Computed values

TiTaZrAl5 (P4/mmm) was studied in LDA+SOC, where its computed band gap equals 0.00 eV. Within HSE06@PBE, wurtzite aluminum nitride (-3% uniaxial strain along [1-100]) is found to have a computed band gap of 5.71 eV. In the lab, unstrained AlN (hexagonal, P63mc) shows a band gap of 6.0 eV. Within HSE06@PBE, Zn2STe (P-4m2) is found to have a computed band gap of 1.82 eV. As measured, ZnS0.5Te0.5 (alloy) has a band gap of 2.36 eV. Within HSE06@PBE, Cs2NaYBr6 (Fm-3m) (on the lattice of Cs2NaYCl6) is found to have a computed band gap of 5.49 eV. ordered Mg0.75Zn0.25O (Pm-3m) (-1% biaxial strain in the (001) plane) was studied in PBE0@PBE, where its computed band gap equals 4.97 eV. rutile ZnF2 (P42/mnm) (+3% biaxial strain in the (001) plane, other dimensions held) was studied in PBEsol+D3, where its computed band gap equals 3.77 eV. Experimentally, unstrained ZnF2 (P42/mnm) has a band gap of 7.0 eV. zinc blende indium phosphide (+1.5% biaxial strain in the (111) plane) was studied in GW (G0W0 from PBEsol), where its computed band gap equals 0.91 eV. Measurements on unstrained InP (F-43m) find a band gap of 1.35 eV (300 K). Within PBE+SOC, sphalerite zinc selenide is found to have a computed band gap of 1.08 eV. In experiments on it, the band gap is 2.7 eV (bulk). hexagonal titanium diboride (-1.5% biaxial strain in the (0001) plane) was studied in DFT-PBEsol, where its computed band gap equals 0.00 eV. In the lab, unstrained TiB2 (P6/mmm) shows a band gap of 0 eV (a metal, no gap). RbYS2 (R-3m) (-1% biaxial strain in the (0001) plane) was studied in HSE06@PBE, where its computed band gap equals 3.24 eV. Experimentally, RbYS2 (R-3m) has a band gap of 4.04 eV (doped, band edge in photoluminescence excitation). Within LAK, β-lead dioxide (P42/mnm) is found to have a computed band gap of 0.00 eV. As measured, PbO2 (P42/mnm) has an optical gap of 1.7 eV (β). rock salt barium sulfide (+2% biaxial strain in the (001) plane) was studied in GW (G0W0 from PBE), where its computed band gap equals 3.51 eV. In experiments on unstrained BaS (rock salt, Fm-3m), the band gap is 3.8 eV (indirect). Within HSE06@PBE, ordered AlP0.5Sb0.5 (P3m1) (at 2 GPa) is found to have a computed band gap of 0.96 eV. Within DFT-r2SCAN, 3C-gallium phosphide is found to have a computed band gap of 1.85 eV. In experiments on GaP (F-43m), the band gap is 2.25 eV (zincblende, indirect). Within PBE0@PBE, CsRb3Pd2C4 (Cm) is found to have a computed band gap of 3.28 eV. B2PN (P-4m2) was studied in WC, where its computed band gap equals 0.33 eV.